Simulation summary

hafnium tantalum nitride (HfTaN) (space group P3m1, no. 156) / r2SCAN meta-GGA / lowest optical phonon frequency at Γ (imaginary shown as negative): 109.2 1/cm / ρ$_{ph}$(300 K) in the ab plane: 24.77 μΩ-cm / phonon-induced electrical resistivity in the c direction at room temperature: 15.33 μΩ-cm / electron-phonon coupling constant λ: 0.241 / mean free path of electrons at room temperature: 12.30 nm
Br1 Ca1 I3 K2 (space group Cm, no. 8) / r2SCAN meta-GGA / atomic volume: 39.3 Å^3/atom
Bi2 Cd1 Se2 Te2 (space group C2, no. 5), in the CdIn$_{2}$Te$_{2}$Se$_{2}$ lattice / HSE06 hybrid DFT / theoretical E$_{g}$ (direct): 1.235 eV
Be2 Cd3 S4 Se1 (space group R3m, no. 160) / DFT (PBEsol) / bulk modulus B: 65 GPa
Ge1 Si2 W3 (space group P4/mmm, no. 123) / PET-MAD-S 1.6 (machine-learned potential) / atomic volume: 14.3 Å^3/atom
Ba1 La1 O6 Ru1 Sr1 (space group R3, no. 146), [11$\bar{2}$0] axis strained uniaxially by -1.5% / MACE-MPA-0 (machine-learned potential) (remark: not the ground state; without LO-TO splitting) / highest-frequency Γ mode without LO–TO splitting: 695 1/cm
CdHgZn2Te4 (space group Cm) / HSE06 hybrid DFT / lowest optical phonon frequency at Γ (imaginary shown as negative): 27.83 1/cm
YScInN3 (space group P3m1) / PET-MAD-S 1.6 (machine-learned potential) / formation energy per atom: -1.37 eV per atom
LiZn2AlS4 (space group I-42m) / DFT (PBEsol) / static dielectric constant ε$_{0}$: 7.9
Pd-Au-Zn compound Pd$_{2}$AuZn$_{3}$ (space group P4/mmm, no. 123) / optB88-vdW / atomic volume: 14.8 Å^3/atom
ScTiCu (space group P4/nmm) / PBEsol+SOC / theoretical E$_{g}$: 0.00 eV
ordered In$_{0.5}$Al$_{0.5}$N (space group R$\bar{3}$m, no. 166), (0001) plane strained biaxially by +2.4% / r2SCAN meta-GGA (remark: doubtful) / κ$_{l}$,avg (300 K): 7.738 W m-1 K-1 / lattice thermal conductivity κ$_{⊥}$ (normal to c) at room temperature: 6.867 W m-1 K-1 / lattice thermal conductivity in the c direction at room temperature: 9.481 W m-1 K-1 / average κ$_{L}$ at room temperature (isotopically pure): 7.742 W m-1 K-1
barium strontium oxide (Ba$_{3}$Sr$_{4}$O$_{7}$) (space group Immm, no. 71) / DFT (PBEsol) (remark: without LO-TO splitting) / highest-frequency Γ mode without LO–TO splitting: 431 1/cm
Cd1 P1 Sb1 (space group I2$_{1}$2$_{1}$2$_{1}$, no. 24) / PET-OMAD-S (machine-learned potential) (remark: without LO-TO splitting) / highest-frequency Γ mode without LO–TO splitting: 329 1/cm
Ca-Ag-Ga compound CaAg$_{2}$Ga$_{3}$ (space group P6/mmm, no. 191) / PET-OMAD-S (machine-learned potential) (remark: without LO-TO splitting) / highest-frequency Γ mode without LO–TO splitting: 226 1/cm
Ag3 Li1 S2 Se2 Ti1 (space group Cmm2, no. 35) / PBEsol+U / atomic volume: 23.5 Å^3/atom
Ga2TeSSe (space group Cc) / vdW-DF3-opt2 / atomic volume: 28.1 Å^3/atom
NiAu3In8 (space group Pm-3m) / PET-OMAD-S (machine-learned potential) / shear modulus (VRH average): 23.24 GPa / modulus of elasticity (Hill average): 63.00 GPa / largest normal-mode wavenumber at the simulation cell's Brillouin-zone center: 178.3 1/cm / enthalpy of mixing ΔH$_{mix}$ from the Fm$\bar{3}$m end members AuIn$_{2}$ and NiIn$_{2}$: -1.492 meV per atom / ν$_{H}$: 0.355 / longitudinal wave velocity of the polycrystalline aggregate: 3.251 km/s
Ir2NiAu2 (space group R-3m) / r2SCAN meta-GGA / formation energy per atom: 0.22 eV per atom
C2 Hf3 Si2 V1 (space group P3m1, no. 156) / r2SCAN+rVV10 / formation energy per atom: -0.77 eV per atom
ThSi2-type yttrium disilicide (space group I4$_{1}$/amd, no. 141), (001) plane strained biaxially by +0.5% / DFT (PBEsol) / theoretical E$_{g}$: 0.00 eV [experimental value: unstrained YSi2 (phase not stated): band gap = 0 eV (metallic, no gap)]
chalcopyrite CuInSe2 (space group I-42d) / SG4 (remark: without LO-TO splitting) / highest-frequency Γ mode without LO–TO splitting: 212 1/cm [experimental value: highest zone-centre phonon = 212 cm⁻¹ (unpolarised far-infrared reflectivity)]
SrLi2GeS2Se2 (space group C2), -2% biaxial strain in the (001) plane / MS0 / atomic volume: 22.2 Å^3/atom
Mo1 Se2 Te2 W1 (space group P$\bar{6}$m2, no. 187) / r2SCAN+rVV10 / bulk modulus B: 46 GPa
MnTe2 (space group P-3m1), on the lattice of VTe2 / HSE06 hybrid DFT / total magnetic moment per atom: 1.05 μB per atom
Ti-Nb-Ru compound TiNb$_{3}$Ru (space group R3m, no. 160) / SCAN (remark: doubtful: it includes the strain energy of another functional's geometry) / formation energy per atom: -0.24 eV per atom
Ca1 Ge1 S4 Tl2 (space group I$\bar{4}$2m, no. 121) / DFT (PBEsol) (remark: doubtful) / ⟨ε$_{∞}$⟩: 7.864 / mean long-wavelength refractive index: 2.804
anti-CdI2-type dititanium oxide (space group P$\bar{3}$m1, no. 164) / optB88-vdW / in-plane ρλ product: 22.00 10⁻¹⁶ Ω m² / ρ$_{0λ}$ along c: 11.17 10⁻¹⁶ Ω m²
Ca1 Ge1 H1 In1 (space group P3m1, no. 156) / DFT (PBEsol) / atomic volume: 19.6 Å^3/atom
niobium molybdenum sulfide (Nb$_{3}$MoS$_{8}$) (space group R3m, no. 160) / DFT-LDA / formation energy per atom: -1.19 eV per atom
calcium silver gallium silicide (CaAgGa$_{2}$Si) (space group Imm2, no. 44) / r2SCAN meta-GGA / intrinsic resistivity at 300 K: 17.6 μΩ-cm
Br1 La1 Te1 (space group P4/nmm, no. 129), in the LaTeCl lattice / HSE06 hybrid DFT / theoretical E$_{g}$: 0.88 eV